Computed values

DFT (PBEsol) gives HfTiPt3Ni3 (Fmmm, No. 69) a mixing enthalpy with respect to Pmmm Ti2Pt3Ni3 and Pmmm Hf2Pt3Ni3 of 9.837 meV per atom.
MACE-MPA-0 (machine-learned potential) predicts that Al substituting for Fe in Zr3FeN (Cmcm) (1 in 6) has a substitution energy of -0.11 eV.
DFT (PBEsol) predicts that the (110) SnSTe surface (Imma, No. 74) (8.3 Å thin film) has an EA of 5.19 eV.
HSE06 hybrid DFT predicts that a neutral Zn vacancy (site 7 of 7) in MgZn7S5Se3 (Cm) (32-atom cell) (remark: doubtful: the run may have ended in a false, metastable or unconverged electronic or spin state) has a computed largest eigenvalue gap in the neighborhood of the Fermi level of 1.925 eV and a computed occupied-unoccupied gap of 0.689 eV.
HSE06 hybrid DFT gives Ta substituting for Mo (next to 3 Mo, 1 Ti and 12 V) in TiV8Mo3 (P3m1) (1 in 9) a substitution energy of -0.57 eV.
vdW-DF3-opt1 gives the (110) VNiGa surface (I4mm, No. 107) (11.3 Å thin film) a computed electronic band gap of 0.00 eV.
DFT (PBEsol) gives CoPd4Pt4 (Cm, No. 8) a cell volume per atom of 14.4 Å^3/atom.
PET-OMat-S (machine-learned potential) gives HfNi2Cu (I4/mmm, No. 139) a cell volume per atom of 13.3 Å^3/atom.
r2SCAN+D3(BJ) predicts that BiInO3 (R3c, No. 161) has an enthalpy of formation of -1.58 eV per atom.
HSE06 hybrid DFT predicts that the (001) ZrTa5Mo6 surface (Immm, No. 71) (20.4 Å thin film) has a computed electronic band gap of 0.00 eV.
r2SCAN+rVV10 gives a sheet of SnZnSSe (P3m1) (1 layer) an average nearest-neighbor distance of 2.477 Å, a vertical distance between the top and bottom atoms of 4.855 Å and a cell parameter a of 3.860 Å.
DFT (PBEsol) predicts that the (10-10) Pb2SnS2Te surface (P-3m1, No. 164) (3.7 Å thin film) (remark: doubtful: the cell's symmetry or starting geometry may have kept it from a lower structure) has an ionization energy of 3.90 eV.
In experiments on MgCr2O4 (I41/amd), the ordered moment is 1.63 μB (for Cr, neutron powder diffraction). r2SCAN meta-GGA gives CaTi2O4-type MgCr2O4 (remark: not the ground state) a maximum local spin moment of 2.552 μB.
r2SCAN meta-GGA predicts that V substituting for Ta (site 2 of 2) in Ta2W3TiC6 (P4mm) (1 in 8) has a near-Fermi-level density of states (DOS, window half-width ≈ 0.4 eV) of 0.401 states/eV per atom.
HSE06 hybrid DFT predicts that the (100) surface of ErAgTe2 (P-421m) (3.5 Å film) (remark: doubtful: it includes the strain energy of another functional's geometry) has a surface energy of 0.46 J/m².
PET-OMat-S (machine-learned potential) predicts that the (100) Cd3Zn2Se2Te3 surface (Imm2, No. 44) (4.3 Å thin film) has a surface energy of 0.16 J/m².